Simulation summary

## Zn5SSe2Te2 (R3m)
PBEsol results
a: 4.074 Å
length of lattice vector c: 49.81 Å
ρ: 5.372 g/cm³
mean distance to the closest neighbouring atom: 2.454 Å

## In$_{2}$GaAlO$_{6}$ (P$\bar{6}$m2), -2.25% (0001) biaxial strain
PBE results
effective mass of electrons: 0.23 m₀

## Al$_{6}$O$_{15}$V$_{4}$ (P1)
PBE+U results
magnetization M: 0.00 μB per atom

## manganese disulfide (Pnnm)
HSE06 results
magnetization M: 0.00 μB per atom

## S$_{3}$Sb$_{4}$Se$_{3}$ (Pmc2$_{1}$)
PBE+D3(BJ) results
a: 3.915 Å
unit cell dimension b: 11.12 Å
length of lattice vector c: 11.33 Å
ρ: 5.525 g/cm³
mean distance to the closest neighbouring atom: 2.622 Å
shortest center-to-vertex distance in the S coordination polyhedron: 2.582 Å

## SSe$_{3}$W$_{2}$, nanosheet, +0.5% biaxial strain in its plane
GFN1-xTB (tight binding) results
effective mass of electrons: 0.44 m₀

## Ge$_{2}$HfSi$_{2}$Ta (C2)
PBEsol results
ρ: 9.878 g/cm³
mean distance to the closest neighbouring atom: 2.617 Å
a: 4.989 Å
unit cell dimension b: 8.557 Å
length of lattice vector c: 5.070 Å
interaxial angle β in the conventional cell: 119.4 °

## hcp palladium (P6$_{3}$/mmc)
MEAM (force field) results
V/N: 14.7 Å3/atom
measured: Pd (Fm-3m): volume 14.71 Å³/atom (diffraction)

## LaBiAl2O6 (I-42m), at 1.5 GPa
PBEsol results
remark: doubtful
m$_{h}$* (harmonic average over directions): 1.256 m₀

## Al$_{2}$CoTi (Fm$\bar{3}$m), on the lattice of FeCoAl2
PW91 results
N(E) within ~0.2 eV of E$_{F}$: 0.993 states/eV per atom
average Fermi velocity: 1.744 10⁵ m/s
spin polarization near the Fermi level: 83.67 %
maximum local spin moment: 0.619 μ_B

## ZrWTi2O8 (Pmmm)
SevenNet-l3i5 (machine-learned potential) results
K$_{0}$: 201 GPa

## Mg$_{7}$Mn$_{5}$O$_{12}$ (P3m1)
PBE+U results
magnetization M: 0.21 μB per atom

## Y2FeCo3B4 (C222)
PBEsol results
distance from boron to the furthest atom in its first coordination sphere: 1.994 Å

## MnNaO$_{4}$Sc (Imma)
PBE+U results
magnetization M: 0.43 μB per atom

## O$_{6}$Si$_{2}$Zr (C222), -1% uniaxial strain along [010]
PBEsol results
distance from zirconium to the furthest atom in its first coordination sphere: 1.946 Å
mean transverse strain ε$_{trans}$: 0.349 %

## CaGa$_{2}$Zn$_{2}$ (P4/nmm)
PET-OMAD-S (machine-learned potential) results
V/N: 18.4 Å3/atom

## CdN$_{2}$Si (R3m), on the lattice of ZnSiN2
PBE results
remark: doubtful: the gap is so narrow that the bands may be crossed or inverted
theoretical minimum direct energy gap: 0.123 eV

## HfSi (Cmmm)
PBEsol results
remark: without LO-TO splitting
highest phonon wavenumber at q = 0 (without LO–TO splitting): 318 cm⁻¹

## Th2CeO6 (Immm), -1.6% uniaxial strain along [001]
PBEsol results
remark: doubtful
m$_{h}$* (harmonic average over directions): 1.205 m₀

## NbS$_{8}$Ta (P422)
PBE results
V/N: 19.0 Å3/atom

## Pt$_{2}$Te$_{6}$W (C2/m)
SevenNet-l3i5 (machine-learned potential) results
V/N: 27.1 Å3/atom

## OsSbS (P21/c), +3% uniaxial strain along [100]
PBEsol results
V/N: 18.7 Å3/atom

## HfS$_{4}$Zr, nanosheet
PBEsol results
ionisation energy: 6.33 eV

## Pb$_{3}$Si (R3m)
PBE results
elastic tensor component C$_{33}$: 52.98 GPa
elastic tensor component C$_{44}$: 11.24 GPa
Poisson's ratio from the Hill-averaged bulk and shear moduli: 0.336
longitudinal wave speed c$_{L}$ in a polycrystal: 2.563 km/s
transverse sound velocity v$_{t}$ of the polycrystalline aggregate: 1.273 km/s
elastic-constant Debye temperature T$_{D}$: 127.0 K

## niobium monoxide (Pm$\bar{3}$m), +2% biaxial strain in the (001) plane
PBEsol results
frequency of the lowest Γ-point optical mode (negative values denote imaginary frequencies): 138.2 cm⁻¹

## InGaSeTe (R3m), +1.2% biaxial strain in the (0001) plane
PBE+D3(BJ) results
strain along the (0001) plane normal: -0.865 %

## trigonal tellurium, -3% biaxial strain in the (0001) plane
PET-OMat-S+D3(BJ) (machine-learned potential) results
frequency of the lowest Γ-point optical mode (negative values denote imaginary frequencies): 73.92 cm⁻¹

## HfNbS$_{4}$, nanosheet, +2% biaxial strain in its plane
PBEsol results
N(E) within ~0.2 eV of E$_{F}$: 0.438 states/eV per atom
ΔE vs. the undeformed cell: 8.449 meV per atom
average in-plane stress (tensile positive): 1.984 N/m

## TiMoSeS (P3m1), -0.75% uniaxial strain along [11-20]
LDA results
N(E) within ~0.2 eV of E$_{F}$: 0.657 states/eV per atom
average Fermi velocity: 3.941 10⁵ m/s
ΔE vs. the undeformed cell: 0.515 meV per atom
σ$_{uniaxial}$ (tensile > 0): -1.503 GPa

## BaCd$_{3}$S$_{4}$ (Pm$\bar{3}$m)
MACE-MPA-0 (machine-learned potential) results
frequency of the lowest Γ-point optical mode (negative values denote imaginary frequencies): -73.44 cm⁻¹

## HgS$_{2}$Zn (P3m1), -1.2% biaxial strain in the (0001) plane
PET-OMat-S+D3(BJ) (machine-learned potential) results
remark: without LO-TO splitting
highest phonon wavenumber at q = 0 (without LO–TO splitting): 333 cm⁻¹

## Al$_{3}$AsPSb (Cm)
PBE0 results
theoretical minimum direct energy gap: 2.141 eV